DFT results

Experiment gives Cu2ZnSnSe4 (I-42m) a volume of 22.93 Å³/atom (diffraction). When kesterite-type CZTSe is calculated with PET-OMAD-S+D3(BJ) (machine-learned potential), the mean atomic volume is 22 A^3/atom.
We ran Tersoff (force field) on Si3Ge5 (space group P-43m) and found that its mean atomic volume is 22 A^3/atom.
As measured, BeCo (Pm-3m) has a volume of 8.85 Å³/atom (diffraction). We ran rev-vdW-DF2 on intermetallic BeCo (space group Pm-3m, no. 221) and found that its mean atomic volume is 9 A^3/atom.
We ran DFT (PBE) on intermetallic LiCuIn$_4$ (space group I422, no. 97) and found that its mean atomic volume is 21 A^3/atom.
When K$_6$O$_5$S (space group P31m, no. 157) is calculated with DFT (PBE), the mean atomic volume is 21 A^3/atom.
When intermetallic NiRh$_3$Cu$_2$Al$_2$ (space group Fmm2, no. 42) is calculated with PET-OMat-S (machine-learned potential), the mean atomic volume is 13 A^3/atom.
When the cobalt nickel silicide CoNiSi$_2$ (space group Pmm2, no. 25) is calculated with PET-OMat-S (machine-learned potential), the mean atomic volume is 11 A^3/atom.
When Al4PSb3 (space group Pmm2) is calculated with DFT (PBEsol), the mean atomic volume is 27 A^3/atom.
Experiment gives ClGaTe (Pnnm) a volume of 28.80 Å³/atom (diffraction). When ClGaTe (space group Pnnm, no. 58) is calculated with r²SCAN+D3(BJ)-ATM, the mean atomic volume is 29 A^3/atom.
In the lab, GdBi2O4I (P4/mmm) shows a volume of 18.45 Å³/atom (diffraction). When GdBi2O4I (space group P4/mmm) is calculated with MACE-MPA-0 (machine-learned potential), the mean atomic volume is 19 A^3/atom.
We ran PET-OMat-S (machine-learned potential) on intermetallic Ag$_2$PdSn (space group Pmmn, no. 59) and found that its mean atomic volume is 18 A^3/atom.
We ran PET-OMAD-S (machine-learned potential) on AuSbTe$_2$ (space group R3m, no. 160) and found that its mean atomic volume is 26 A^3/atom.
We ran DFT (PBEsol) on the cadmium mercury zinc sulfide CdHgZn$_3$S$_5$ (space group R3m, no. 160) and found that its mean atomic volume is 21 A^3/atom.
When ordered CdS$_{0.5}$Se$_{0.5}$ (space group P4/mmm, no. 123) is calculated with DFT (PBEsol), the mean atomic volume is 21 A^3/atom.
In the lab, WS2 (R3m) shows a volume of 17.74 Å³/atom (diffraction). When 3R-tungsten disulfide is calculated with PBE+D3(BJ), the mean atomic volume is 17 A^3/atom.
We ran DFT (PBE) on MoCr2Si6 (space group C222) and found that its mean atomic volume is 13 A^3/atom.
We ran r2SCAN meta-GGA on the scandium aluminum nitride Sc$_2$AlN$_3$ (space group Immm, no. 71) and found that its mean atomic volume is 10 A^3/atom.
We ran PW91 on the barium zirconium titanium oxide Ba$_2$ZrTiO$_6$ (space group P4mm, no. 99) and found that its mean atomic volume is 14 A^3/atom.
We ran DFT (PBEsol) on Ag$_6$As$_5$Ca$_6$P (space group P-6, no. 174) and found that its mean atomic volume is 20 A^3/atom.
When intermetallic Ti$_2$TaNbCo$_{12}$ (space group I4/mmm, no. 139) is calculated with DFT (PBEsol), the mean atomic volume is 11 A^3/atom.
When the magnesium cadmium telluride MgCd$_2$Te$_3$ (space group I-4m2, no. 119) is calculated with DFT (PBEsol), the mean atomic volume is 34 A^3/atom.
Experimentally, PdGe (Pnma) has a volume of 15.75 Å³/atom (diffraction). We ran DFT (PBE) on MnP-type palladium monogermanide and found that its mean atomic volume is 17 A^3/atom.
Experiment gives CaNiH3 (Pm-3m) a volume of 8.96 Å³/atom (diffraction). When the calcium nickel hydride CaNiH$_3$ (space group Pm-3m, no. 221) is calculated with DFT (PBEsol), the mean atomic volume is 8 A^3/atom.
When rock-salt barium oxide (space group Fm-3m, no. 225) is calculated with PBE+D3(BJ), the mean atomic volume is 21 A^3/atom.